Computed values

1. tungsten dinitride (WN2) (P6422): r2SCAN average volume per atom 20.7 A^3/atom [observed: WN2 (R-3m): volume 13.18 Å³/atom (diffraction)]